DFT results

When orthorhombic MgV₂O₅ in Cmcm, #63 is calculated with DFT-HSE06, the magnetic moment is 0.25 μB/atom.
When orthorhombic TiCo₃Ni₂ in Amm2, #38 (in the unit cell of FeCo₃Ni₂) is calculated with DFT-HSE06, the magnetic moment is 0.97 μB/atom.
We ran optB86b-vdW on rhombohedral Mn₂CuC in R3̄m, #166 (in the unit cell of Mn₂ZnC) and found that its magnetic moment is 1.22 μB/atom.
When rhombohedral KGdO₂ in R3̄m, #166 is calculated with DFT-r2SCAN, the magnetic moment is 1.75 μB/atom.
We ran DFT-r2SCAN on MnPd7 in Cmmm and found that its magnetic moment is 0.83 μB/atom.
When a 2D sheet of AmOBr (isotropic in-plane strain of +0.75%) is calculated with PBEsol+U, the magnetic moment is 2.00 μB/atom.
When Zr2OsCo in R-3m (+3% biaxial strain in the (110) plane) is calculated with DFT-r2SCAN (remark: not the ground state), the magnetic moment is 0.00 μB/atom.
When orthorhombic NbMoIr₂Co₄ in Amm2, #38 is calculated with DFT-PBEsol, the magnetic moment is 0.06 μB/atom.
We ran DFT-HSE06 on GdScCu4 in Pmma and found that its magnetic moment is 1.24 μB/atom.
We ran HSEsol on orthorhombic TiVO₄ in P2₁2₁2₁, #19 and found that its magnetic moment is 0.17 μB/atom.
When cubic Co₇Pt in Fm3̄m, #225 ((001) in-plane biaxial strain of +3%) is calculated with PBEsol+SOC, the magnetic moment is 1.49 μB/atom.
We ran vdW-DF2 on rhombohedral ScHf₂Fe₉ in R3̄m, #166 (-4.5% [0001] uniaxial strain) and found that its magnetic moment is 0.89 μB/atom.
When orthorhombic MnFeCo₂Ni₄ in Pmm2, #25 ((001) plane strained biaxially by -4.5%, remaining dimensions unchanged) is calculated with DFT (LDA), the magnetic moment is 1.20 μB/atom.
When tetragonal GdSc₂ZnN in P4/mmm, #123 (at a pressure of 10 GPa) is calculated with LDA (VWN), the magnetic moment is 1.47 μB/atom.
We ran r2SCAN+rVV10 on monoclinic MnI₂ in C2/m, #12 and found that its magnetic moment is 0.00 μB/atom.
When trirutile Ta₂VO₆ ((100) plane strained biaxially by +2%, remaining dimensions unchanged) is calculated with r2SCANh (remark: not the ground state), the magnetic moment is 0.33 μB/atom.
When Cr3Ir13 in Amm2 is calculated with DFT (LDA) (remark: doubtful), the magnetic moment is 0.00 μB/atom.
When FeB-type MnB ((010) plane strained biaxially by +1.5%, remaining dimensions unchanged) is calculated with SCAN, the magnetic moment is 1.06 μB/atom. When unstrained MnB (Pnma) is measured, the saturation moment per atom is 0.9153 μB (polycrystal, 96.2% dense, 5 K, SQUID magnetometry).
We ran BEEF-vdW on trigonal PbMnWO₆ in P312, #149 (in the unit cell of BaMnWO₆) and found that its magnetic moment is 0.33 μB/atom.
We ran DFT-HSE06 on monoclinic K₄NiO₄ in C2/m, #12 and found that its magnetic moment is 0.22 μB/atom.
When orthorhombic CrTe₂ in Pnnm, #58 ((001) in-plane biaxial strain of -0.5%) is calculated with DFT-PBEsol (remark: not the ground state), the magnetic moment is 0.00 μB/atom. Experiment gives unstrained CrTe2 (P-3m1) a saturation moment per atom of 0.7 μB (magnetisation).
We ran HISS on trigonal NdAlSi₂ in P3̄m1, #164 ((0001) in-plane biaxial strain of +1.6%) and found that its magnetic moment is 0.78 μB/atom.
When B2 TiAu in Pm-3m (at 2.5 GPa) is calculated with AM05 (remark: doubtful), the magnetic moment is 0.00 μB/atom.
We ran DFT-HSE06 on Mg2Cu3Si-type Mn₂Co₃Ge ((112̄0) in-plane biaxial strain of -0.5%) and found that its magnetic moment is 2.24 μB/atom.